First-principles data

Crystal & Space group & Case & measured & Functional & Remark & Result \\
\hline
Ir3Co4Ni & P4mm & - & - & MACE-MPA-0 (machine-learned potential) & - & compression modulus 255 GPa \\
CoCu & R$\bar{3}$m & P = 2 GPa & - & GGA-PBEsol & - & density of states within about 0.2 eV of the Fermi energy 0.987 states/eV per atom; mean Fermi speed 3.410 10⁵ m/s; near-E$_{F}$ spin polarization -64.75 %; largest single-site spin moment (m$_{max}$) 1.531 μB; relative enthalpy ΔH vs. the P3m1 polymorph 81.44 meV/atom \\
HfNbSe3Te & P3m1 & - & - & vdW-DF2 & - & cell volume per atom 28.2 Å^3/atom \\
Co5Cu3 & R-3m & - & - & MVS & - & density of states within about 0.2 eV of the Fermi energy 0.919 states/eV per atom; near-E$_{F}$ spin polarization -69.68 %; largest single-site spin moment (m$_{max}$) 1.895 μB \\
SrMg2Zn6 & Immm & - & - & r2SCAN meta-GGA & - & cell volume per atom 20.4 Å^3/atom \\
CaOF & C2/m & under biaxial strain of +1.2% in the (001) plane & - & GGA-PBEsol & - & conduction-band effective mass 1.28 m₀ \\
Ti$_{2}$PtCuAl$_{2}$ & P$\bar{6}$m2 & - & - & optB86b-vdW & - & density of states within about 0.2 eV of the Fermi energy 0.872 states/eV per atom \\
ordered Hf$_{0.8}$Zr$_{0.2}$S$_{1.8}$Te$_{0.2}$ & P3m1 & - & - & rev-vdW-DF2 & - & density of states within about 0.4 eV of the Fermi energy 0.187 states/eV per atom \\
InScN2 & P3m1 & - & - & GGA-PBEsol & - & compression modulus 156 GPa \\
CaSnCl$_{4}$ & C2/m & under biaxial strain of +3.6% in the (100) plane & - & HSE06 hybrid DFT & - & theoretical min. direct gap 3.901 eV \\
Cs3RhCl6 & R-3, no. 148 & - & - & PET-MAD-S 1.6 (machine-learned potential) & without LO-TO splitting & highest-frequency Γ mode without LO–TO splitting 307 cm⁻¹ \\
MnFeCo$_{2}$Ni$_{6}$ & P2$_{1}$/m & - & - & r2SCAN meta-GGA & - & net magnetization 1.46 μB per atom \\
Y$_{2}$AgCd & P4/mmm & under biaxial strain of +2.4% in the (001) plane & - & mBEEF & - & theoretical band gap 0.00 eV \\
Ag$_{3}$TiF$_{7}$ & R3m & - & - & GGA-PBEsol & doubtful & orientationally averaged effective hole mass (harmonic average) 3.167 m₀ \\
PbS & I4/mmm & - & PbS (Fm-3m): band gap 0.41 eV (powder, diffuse reflectance) & LMBJ & - & theoretical band gap 1.11 eV \\
PbSiGe$_{2}$ & Pmm2 & - & - & r2SCAN meta-GGA & - & cell volume per atom 26.2 Å^3/atom \\
CuYS$_{2}$ & P$\bar{4}$m2 & - & - & DFT-LDA & - & E$_{form}$ -1.29 eV atom⁻¹ \\
Fe$_{2}$PdAl$_{2}$B$_{2}$ & Cmmm & under biaxial strain of -1.6% in the (001) plane & - & HSE06 hybrid DFT & - & density of states within about 0.2 eV of the Fermi energy 0.213 states/eV per atom; near-E$_{F}$ spin polarization -14.16 %; largest single-site spin moment (m$_{max}$) 2.005 μB \\
urea (CH$_{4}$N$_{2}$O) & P$\bar{4}$2$_{1}$m & P = 2 GPa & CH4N2O (P-421m) at ambient pressure: optical gap 6.18 eV (optical data) & GW (G0W0@HSE06) & - & theoretical min. direct gap 8.517 eV \\
Hg2CuTi-type Mn$_{2}$CoGe & - & uniaxial [110] strain of +1.2% & - & PBEsol+DMFT & - & largest lasting magnetic moment of any d shell in the paramagnetic regime 2.791 μB; instantaneous d-shell moment (maximum over sites) 3.113 μB \\
KTaO$_{2}$ & P6$_{3}$/mmc & - & - & r2SCAN0 & - & cell volume per atom 12.4 Å^3/atom \\
Ti$_{5}$Se$_{6}$ & R$\bar{3}$m & - & - & vdW-DF2 & - & theoretical band gap 0.00 eV \\
antiperovskite Cr$_{3}$SnN & - & - & - & HSE06 hybrid DFT & - & net magnetization 0.00 μB per atom \\
Ta$_{3}$Mn$_{5}$Co$_{3}$Zn & P3m1 & - & - & SevenNet-l3i5 (machine-learned potential) & - & E$_{form}$ -0.20 eV atom⁻¹ \\